Simulation summary

AgGa3P2Te2 (P-4m2) / r2SCAN+rVV10 / average volume per atom: 24.7 Å3/atom
MoAlB MAB phase / r²SCAN / average volume per atom: 11.6 Å3/atom; vs experimental value: volume 11.61 Å³/atom (diffraction)